{"compound": "In₃Te₄", "space_group": "R-3m", "system": "As(In) center (site 1 of 2), 1 in 12", "method": "SOGGA", "average DOS within approximately ±0.4 eV of the Fermi level [states/eV per atom]": 0.294}
{"compound": "PtPdSe₄", "space_group": "C2/m", "method": "r²SCAN+D3(BJ)", "mean atomic volume [Å3/atom]": 20.2}
{"compound": "hexagonal zinc telluride", "space_group": "P6₃mc", "system": "Cr(Zn) center, 1 in 18", "method": "r²SCAN+rVV10", "calculated largest eigenvalue gap in the neighborhood of the Fermi level [eV]": 1.255, "calculated HOMO-LUMO gap [eV]": 0.000, "lab value": "ZnTe (P63mc): band gap 2.3 eV (nanostructure, micro-photoluminescence of single nanowires at room temperature)"}
{"compound": "BeCdSSe", "space_group": "P3m1", "method": "PBEsol", "heat of formation [eV atom⁻¹]": -0.60}
{"compound": "MoNiAu₂", "space_group": "P4mm", "system": "(1 1 0)-oriented surface, 7.8 Å film", "method": "r²SCAN+rVV10", "γ_surf [J m-2]": 2.00}
{"compound": "L12 NbRu₃", "space_group": "Pm-3m", "system": "Mn(Nb) center, 1 in 8", "method": "PBEsol", "average DOS within approximately ±0.4 eV of the Fermi level [states/eV per atom]": 1.057, "spin polarization around the Fermi energy [%]": 0.85, "maximum site-projected spin moment [μB]": 0.860}
{"compound": "Cr₂Pd₃Pt₅", "space_group": "Pm", "method": "PBEsol+DMFT", "remark": "not the ground state", "long-time d-shell moment in the paramagnet (maximum over sites) [μB]": 3.751, "largest instantaneous d-electron local moment [μB]": 3.949}
{"compound": "TaMo₄N₅", "space_group": "Amm2", "system": "neutral V(N) center (site 2 of 5), 50-atom cell", "method": "HSEsol", "average DOS within approximately ±0.4 eV of the Fermi level [states/eV per atom]": 0.387}
{"compound": "Pd₂Zn₃", "space_group": "R-3m", "system": "Ga(Zn) center (next to 6 Pd and 8 Zn), 1 in 21", "method": "r2SCAN", "substitution energy E_sub [eV]": -0.22}
{"compound": "Cd5ZnS5Se", "space_group": "Cm", "system": "neutral Se-on-S antisite (site 4 of 5), 36-atom cell, from the pure elements", "method": "r²SCAN+D4", "energy of formation [eV]": 0.23}
{"compound": "MnRhAsO", "space_group": "P4/nmm", "method": "LDA", "average DOS within approximately ±0.4 eV of the Fermi level [states/eV per atom]": 0.378, "maximum site-projected spin moment [μB]": 3.995}
{"compound": "zinc-blende InSb", "space_group": "F-43m", "system": "N substituting for Sb, 1 in 16", "method": "vdW-DF3-opt1", "substitution energy E_sub [eV]": 1.18}
{"compound": "La₅CS₄", "space_group": "I4/m", "method": "PBEsol", "average DOS within approximately ±0.2 eV of the Fermi level [states/eV per atom]": 0.430, "G_VRH [GPa]": 48.21, "Young's modulus (Voigt–Reuss–Hill average) [GPa]": 122.7, "c11 [GPa]": 187.3, "c12 [GPa]": 53.10, "c13 [GPa]": 29.01}
{"compound": "Ga₄AlN₂P₃", "space_group": "R3m", "method": "HSE03", "average DOS within approximately ±0.4 eV of the Fermi level [states/eV per atom]": 0.038}
{"compound": "CrGaB₂O₆", "space_group": "R-3", "system": "neutral V(B) center, 40-atom cell", "method": "r2SCAN", "avg. 1NN radial relaxation around the defect (+ outward, − inward) [angstrom]": 0.186, "maximum host-atom displacement [angstrom]": 0.226}
{"compound": "Ta₂W₄Mo", "space_group": "R-3m", "system": "neutral Hᵢ center, 28-atom cell, from the pure elements", "method": "HSE06", "remark": "doubtful: it includes the strain energy of another functional's geometry", "energy of formation [eV]": 0.06}